- FeMn [P-3m1, no. 164]: MACE-MPA-0 (machine-learned potential) mean atomic volume 11.1 A^3/atom
- CoNi2Cu2Al5 [P4mm]: vdW-DF-cx mean atomic volume 12.2 A^3/atom
- C10H22MnN4O16P4 [P-1, no. 2], under 2.5 GPa pressure: rVV10 mean atomic volume 8.7 A^3/atom; vs expt.: C10H22MnN4O16P4 (P-1) at ambient pressure: volume 9.59 Å³/atom (291 K, diffraction)
- RhAgPtNiAl4 [Pmmm]: hybrid DFT (HSE06) mean atomic volume 13.8 A^3/atom
- Fe4CoGa5 [P4/mmm]: DFT-PBEsol mean atomic volume 11.6 A^3/atom
- Cu4In3Sn3 [P3m1]: PET-OMat-S (machine-learned potential) mean atomic volume 20.9 A^3/atom
- C6H3I3 [P212121, no. 19], under 4.5 GPa pressure: rev-vdW-DF2 mean atomic volume 15.1 A^3/atom; vs expt.: C6H3I3 (P212121) at ambient pressure: volume 18.62 Å³/atom (161 K, diffraction)
- YbNbO4 [I41/amd]: PET-OMat-S (machine-learned potential) mean atomic volume 14.4 A^3/atom
- AlPd2Pt [P4/mmm, no. 123]: DFT (LDA) mean atomic volume 14.0 A^3/atom
- Co2CrMnZr2 [Cmcm, no. 63]: hybrid DFT (HSE06) (remark: doubtful: it relaxed to a cell whose proportions differ from the given one's by over 8%) mean atomic volume 17.1 A^3/atom
- Al2Ga2N3Sb [R3m, no. 160]: DFT (r2SCAN) mean atomic volume 14.9 A^3/atom
- Kr [P63/mmc]: rVV10 mean atomic volume 42.2 A^3/atom
- Cd3MgTe4 [Pc, no. 7]: DFT (r2SCAN) mean atomic volume 34.9 A^3/atom
- Fe2HfIn [P4/mmm, no. 123]: DFT (LDA) mean atomic volume 14.1 A^3/atom
- AlCaIn2Mg [I-4m2, no. 119]: DFT (r2SCAN) mean atomic volume 24.9 A^3/atom
- CoCrPPt4 [P4/mmm, no. 123]: DFT (r2SCAN) mean atomic volume 14.6 A^3/atom
- lead(II) metasilicate [Pm-3m, no. 221]: Hartree-Fock mean atomic volume 10.2 A^3/atom; vs expt.: PbSiO3 (P2/c): volume 14.93 Å³/atom (diffraction)
- C3H12GaN [R3m]: HSE06+D3(BJ) mean atomic volume 9.3 A^3/atom; vs expt.: volume 9.78 Å³/atom (150 K, diffraction)
- chalcopyrite silver gallium disulfide [I-42d, no. 122], (100) plane strained biaxially by -1.6%: DFT (r2SCAN) mean atomic volume 21.2 A^3/atom; vs expt.: unstrained AgGaS2 (I-42d): volume 21.15 Å³/atom (diffraction)
- K3SiCl7 [P4/mbm]: DFT (r2SCAN) mean atomic volume 26.9 A^3/atom
- Pd7V [I4/mmm, no. 139], (110) plane strained biaxially by +2%: MEAM (force field) mean atomic volume 14.9 A^3/atom
- Au2SnSrZn [F222, no. 22], F222 site ordering: DFT (r2SCAN) mean atomic volume 23.2 A^3/atom
- InNi2Y2 [Immm, no. 71]: BEEF-vdW mean atomic volume 20.5 A^3/atom
- AuSbTe [C2/c, no. 15]: DFT-PBEsol (remark: doubtful: it relaxed to a cell whose proportions differ from the given one's by over 8%) mean atomic volume 25.8 A^3/atom